{"formula": "Ce-Pd-Al-In compound CePd2Al3In5", "sg": "Cm", "xc": "r2SCAN meta-GGA", "volume [Å³/atom]": 21.1}
{"formula": "Y-Ga-Au compound Y4Ga3Au", "sg": "Cm", "xc": "HSE06 hybrid DFT", "volume [Å³/atom]": 24.2}
{"formula": "NaAgInGaTe4", "sg": "I-4", "xc": "PET-OMat-S+D3(BJ) (machine-learned potential)", "volume [Å³/atom]": 33.5}
{"formula": "Ti3TaRu4", "sg": "P4/mmm", "xc": "PET-MAD-S 1.6 (machine-learned potential)", "volume [Å³/atom]": 14.9}
{"formula": "La-Y-Pd-Pt compound La2Y3PdPt", "sg": "P-1", "xc": "OFR2", "volume [Å³/atom]": 27.6}
{"formula": "Ba2SrSTeSe", "sg": "Pm", "xc": "SevenNet-0 (machine-learned potential)", "volume [Å³/atom]": 36.2}
{"formula": "Bi3SbP4S4", "sg": "P1", "xc": "HSE06+D3", "volume [Å³/atom]": 27.0}
{"formula": "half-Heusler TiNiGe", "sg": "F-43m", "xc": "MACE-MPA-0+D3(BJ) (machine-learned potential)", "volume [Å³/atom]": 14.6}
{"formula": "rhombohedral CrI3", "xc": "r2SCAN+rVV10", "volume [Å³/atom]": 34.1}
{"formula": "Sr4Ag4Te3SBr4", "sg": "I4mm", "xc": "PET-OMAD-S (machine-learned potential)", "volume [Å³/atom]": 26.2}
{"formula": "KBS2", "sg": "R-3c", "xc": "DFT (PBEsol)", "volume [Å³/atom]": 24.3, "experimental value": "volume 24.41 Å³/atom (diffraction)"}
{"formula": "Ba4N2HBr", "sg": "R-3m", "xc": "r2SCAN+D3(BJ)-ATM", "volume [Å³/atom]": 26.3}